DFT results

Calculations on Ca4Gd3At17 (Cm) with r2SCAN meta-GGA yield a cell volume per atom of 50.5 Å³/atom. Calculations on Ba₂AcNbO₆ (#14) with r2SCAN meta-GGA yield a cell volume per atom of 16.8 Å³/atom. Calculations on Hg₂AuTe₂F (#6) with r2SCAN+D4 yield a cell volume per atom of 25.8 Å³/atom. Calculations on Cs₂Hg₃Te₄ (#60) with r2SCAN+rVV10 yield a cell volume per atom of 37.8 Å³/atom. Calculations on RbLuSe₂ (#166) with r2SCAN meta-GGA yield a cell volume per atom of 29.4 Å³/atom. Measurements on RbLuSe2 (R-3m) find a volume of 29.06 Å³/atom (153 K, diffraction). Calculations on Li6MgSiH4 (I4/mmm) with r2SCAN meta-GGA yield a cell volume per atom of 10.9 Å³/atom. With r2SCAN meta-GGA, we obtain for La₆NiZnSn (#71) a cell volume per atom of 30.7 Å³/atom. With DFT (PBE), we obtain for Ca₂Pt (#58) a cell volume per atom of 31.8 Å³/atom.